DFT results

crystal; space group; system; theory; remark; result; experiment
triclinic Al8O28SiV7; P1, no. 1; -; HSE06; -; calculated band gap 2.37 eV; -
orthorhombic CaO3V; -; (120) surface; r2SCAN; -; surface energy 0.96 J/m2; -
CsZn4Ga3Al2Te3Se9; P1; -; r²SCAN+rVV10; -; net magnetic moment 0.00 μB/atom; -
TaNiP; Pnma; -; PBEsol; -; formation energy -0.87 eV/atom; -
tetragonal Ag3SbSe4; I-42m, no. 121; -; HSE06 with spin-orbit coupling; -; calculated band gap 0.42 eV; -
trigonal Ru3V; P-3m1, no. 164; -; r2SCAN; -; bulk modulus 285 GPa; -
rhombohedral AcBrS; R-3m, no. 166; -; r2SCAN; -; volume 32.3 Å³/atom; -
MnFe3PTe2Cl2; Pc; -; r2SCAN; -; volume 21.6 Å³/atom; -
hexagonal Ca3OSi; P6_3/mmc, no. 194; -; HSE06; -; calculated band gap 1.22 eV; Ca3OSi (Pnma): band gap = 0.87 eV (powder, diffuse reflectance)
trigonal F15LiTa2Zn2; P3c1, no. 158; -; r2SCAN; -; "shear modulus 14 GPa; Young's modulus 35 GPa"; -
trigonal Co3Ga5Ni4; P-3m1, no. 164; pair: Co Ni; a learned potential, in random cells that it relaxed and DFT didn't; -; ordering energy by a learned potential, in cells that it relaxed and DFT didn't 1 meV per atom; -
orthorhombic Au2BaSe4Sn; C222_1, no. 20; (011) surface; r2SCAN; -; ionization energy 5.74 eV; -
triclinic HAsO3 (metaarsenic acid); P1, no. 1; -; r²SCAN+D4; -; "density 4.42 g/cm³; energy above competing phases 31 meV/atom"; -
rhombohedral Al3Co4Fe2Ni; R-3m, no. 166; -; r2SCAN; -; net magnetic moment 1.10 μB/atom; -
cubic CaInNi4; F-43m, no. 216; -; r2SCAN; -; "density 7.61 g/cm³; energy above competing phases 22 meV/atom; cohesive energy 4.02 eV/atom; states at Fermi level 0.59 per eV per atom"; -
triclinic Li13N12Zn11; P1, no. 1; -; r2SCAN; -; formation energy -0.37 eV/atom; -
monoclinic FeGa3O6; P2_1/m, no. 11; -; r²SCAN+U; -; calculated band gap 2.70 eV; Ga1.5Fe0.5O3 (alloy, C2/m): band gap = 2.78 eV (film, doped, optical transmission)
rhombohedral LuScO3 (lutetium scandate); R-3, no. 148; -; r2SCAN; -; bulk modulus 176 GPa; -
rhombohedral As4CsGe2Ru8Ta7Te2; R-3m, no. 166; -; r²SCAN+rVV10; -; volume 19.4 Å³/atom; -
orthorhombic LiMoO2; Pmmn, no. 59; -; r²SCAN+U; -; bulk modulus 114 GPa; -
monoclinic Ag3BiCs6Ta2Te12; C2/c, no. 15; -; r²SCAN+rVV10; -; bulk modulus 15 GPa; -
AgPt2O4; R-3m; -; r²SCAN+rVV10; -; calculated band gap 0.00 eV; -
Mg3VS4; Cmmm; -; r2SCAN; -; "shear modulus 59 GPa; Young's modulus 142 GPa"; -
rhombohedral Ca5Cd3O8; R-3m, no. 166; -; HSE06; -; calculated least direct gap 3.81 eV; -
cubic AlLiRe2; F-43m, no. 216; -; r2SCAN; -; "density 12.38 g/cm³; energy above competing phases 7 meV/atom; cohesive energy 5.29 eV/atom; states at Fermi level 0.20 per eV per atom"; -
cubic Ni3Sb4Sm3; I-43d, no. 220; (110) surface; r2SCAN; -; adsorption energy of whole NH3 in r2SCAN -1.10 eV; -
CuVMoO5(TeO3); P21/c; -; r2SCAN; -; volume 15.7 Å³/atom; -
rhombohedral CaHf2O6Sr; R-3, no. 148; -; r2SCAN; -; "shear modulus 59 GPa; Young's modulus 155 GPa"; -
monoclinic SbSe4Te; P2/m, no. 10; (001) surface; r²SCAN+D4; -; work function 5.37 eV; -
Zn3In36CrN40; Pm; (100) surface, no spin; r2SCAN; -; surface energy 0.91 J/m2; -
tetragonal Ba2Bi; I4/mmm, no. 139; (110) surface; PBEsol; perhaps lowered by a distortion; surface energy 0.37 J/m2; -
Te3SO12; P-1; -; HSE06; -; calculated least direct gap 2.01 eV; -